DFT results

We ran r2SCAN, at 300 K with vibrations on Co20Al3B6 in Fm-3m and found that its mean atomic volume at T = 300 K (r²SCAN, lattice vibrations included) is 9.84 A^3/atom.
We ran r2SCAN, at 300 K with vibrations on Al2GeTe in I-42d and found that its mean atomic volume at T = 300 K (r²SCAN, lattice vibrations included) is 26.96 A^3/atom.
We ran r2SCAN, at 300 K with vibrations on hexagonal NiSb and found that its mean atomic volume at T = 300 K (r²SCAN, lattice vibrations included) is 17.35 A^3/atom. Experimentally, it has a volume of 17.22 Å³/atom (diffraction).
When tetragonal PrVO4 in I4_1/amd is calculated with r2SCAN, at 300 K with vibrations, the mean atomic volume at T = 300 K (r²SCAN, lattice vibrations included) is 14.94 A^3/atom.
When chalcopyrite BeGeP2 is calculated with r2SCAN, at 300 K with vibrations, the mean atomic volume at T = 300 K (r²SCAN, lattice vibrations included) is 17.63 A^3/atom.
We ran r2SCAN, at 300 K with vibrations on La2InTe in R-3m and found that its mean atomic volume at T = 300 K (r²SCAN, lattice vibrations included) is 35.42 A^3/atom.
We ran r2SCAN, at 300 K with vibrations on cubic antiperovskite La3AlN and found that its mean atomic volume at T = 300 K (r²SCAN, lattice vibrations included) is 26.77 A^3/atom.
When CaAl2Si6O16 in P1 is calculated with r2SCAN, at 300 K with vibrations, the mean atomic volume at T = 300 K (r²SCAN, lattice vibrations included) is 14.26 A^3/atom.
When Y3Ni4Ga4 in I-43m is calculated with r2SCAN, at 300 K with vibrations, the mean atomic volume at T = 300 K (r²SCAN, lattice vibrations included) is 17.66 A^3/atom.
When MnCo6Al5 in Cmmm is calculated with r2SCAN, at 300 K with vibrations, the mean atomic volume at T = 300 K (r²SCAN, lattice vibrations included) is 11.56 A^3/atom.
When EuGaSn in P6_3/mmc is calculated with r2SCAN, at 300 K with vibrations, the mean atomic volume at T = 300 K (r²SCAN, lattice vibrations included) is 27.13 A^3/atom. In the lab, it shows a volume of 26.69 Å³/atom (292 K, diffraction).
We ran r2SCAN, at 300 K with vibrations on Zr2SnC MAX phase in P63/mmc and found that its mean atomic volume at T = 300 K (r²SCAN, lattice vibrations included) is 18.24 A^3/atom.